Compound	Symmetry	Method	Remark	net spin moment [μ_B/atom]	measured
Mg3NiO4	Pm-3m	HSE	-	0.00	-
Ga2TeSe2	I41md	rev-vdW-DF2	-	0.00	-
tetragonal LaVO4	I41/amd	HSEsol	-	0.00	-
V8O	P-1	r2SCAN+rVV10	-	0.00	-
rock-salt thorium mononitride	Fm-3m	GGA-PBEsol	-	0.00	-
magnesium hexaboride	Pm-3m	r²SCAN	-	0.00	-
CuHg2AlS4	I-42m	HSE	-	0.00	-
InAl3P4	P-43m	r2SCAN+rVV10	-	0.00	-
RbLiO	Pnma	optB86b-vdW	-	0.00	-
Gd2Mn2Si2C	C2/m	r²SCAN	the magnetic order is undecided	2.01	-
IrBi2	Pnnm	r2SCAN+rVV10	-	0.00	-
RaAg2GeS4	I222	r2SCAN+rVV10	-	0.00	-
ThAu2Si2	I4/mmm	r²SCAN	-	0.00	-
LaIrGe	I41md	r²SCAN	-	0.00	-
Mg2PbBi2	P-3m1	optB86b-vdW	-	0.00	-
silicon monotelluride	Cmc21	rev-vdW-DF2	-	0.00	-
Ca2Si2AsP3	C2	r²SCAN	-	0.00	-
YNMO	P21/c	r2SCAN+U	-	0.50	saturation moment per atom = 0.497 μB (polycrystal, 5 K, magnetization up to 5 T)
ScNi3Si2	Pmmn	r²SCAN	-	0.00	-
Mg2CdSeS2	Cmc21	r2SCAN+rVV10	-	0.00	-
In2Te2S	Imm2	r2SCAN+rVV10	-	0.00	-
Nb8Mo	Fmmm	r2SCAN+rVV10	-	0.00	-
Nd2Co2Al	Immm	r²SCAN	4f moments left out	0.47	-
Ti2Ta3B6	Cmmm	r²SCAN	-	0.00	-
In2SiO5	Pnnm	PBE0	-	0.00	-
MgZr3Pd12	P4/mmm	r²SCAN	-	0.00	-
Ag2HgO2	P43212	r²SCAN	-	0.00	-
TaFeSi	Pnma	r²SCAN	-	0.00	-
HfZr5Zn4	P4mm	r²SCAN	-	0.00	-
Pd2MnSn	Fm-3m	r²SCAN	-	1.09	saturation moment per atom = 1.058 μB (saturation magnetisation)
Rh4Sn3As	R3	r²SCAN	-	0.00	-
Y2IrGa	P21/m	r²SCAN	-	0.00	-